Calculated properties

- Ag2Tl (Cm): DFT-r2SCAN (remark: doubtful: two programs disagree under PBEsol) ⟨d_NN⟩ 2.878 Å, cell parameter along the c axis 7.428 Å, ∠(a, c) of the conventional cell 93.59 degrees, mean bond length between the Tl site and its 12 nearest neighbours 3.223 Å
- NiAs-type MgTe (P63/mmc), +3% biaxial strain in the (11-20) plane: DFT-PBEsol average volume per atom 27 Å³ per atom [experimental value: unstrained MgTe (P63mc): volume = 33.00 Å³/atom (diffraction)]
- Zr2CP (R-3m): DFT-PBEsol formation energy from the elements -1.2 eV/atom
- Ta2VSiC4 (P3m1): SCAN (remark: doubtful: it includes the strain energy of another functional's geometry) formation energy from the elements 0.0 eV/atom
- Ag2Ga2GeO6 (C2/m): DFT-r2SCAN lowest q = 0 optical phonon frequency ν_opt (minus sign if imaginary) 64.70 cm^-1
- Ni4Sn5Ge3 (P-43m), under uniaxial strain of +2.4% in the [001] direction: PET-OMat-S (machine-learned potential) (remark: without LO-TO splitting) top zone-centre optical mode 201 cm^-1
- Mn2Fe2InGa3 (Fmmm): DFT-PBEsol (remark: not the ground state) density of states N(E) averaged over approximately E_F ± 0.4 eV 0.756 states/eV per atom, spin polarization P close to the Fermi level -50.43 %, G_H 66.01 GPa, E_Hill 171.3 GPa, highest zone-center phonon frequency of the computed cell 298.1 cm^-1, largest single-site spin moment (m_max) 2.605 μ_B
- Nb5VIn2 (I4/mmm): DFT-HSE06 formation energy from the elements -0.1 eV/atom
- Ba3Sb2O8 (R-3m), +2.4% biaxial strain in the (0001) plane: DFT-PBEsol average volume per atom 18 Å³ per atom
- Tl3H2F (Immm), under 1.5 GPa: DFT-HSE06 average volume per atom 20 Å³ per atom
- NiPd2O4 (Cmmm): r²SCAN+rVV10 (remark: doubtful: the cell and its end members may not have kept one structure) energy relative to the composition-weighted average of Ni3O4 and Pd3O4 in their Cmmm forms -41.57 meV atom⁻¹
- Mg2CdZnTe3Se (Pmm2): DFT (LDA) formation energy from the elements -0.6 eV/atom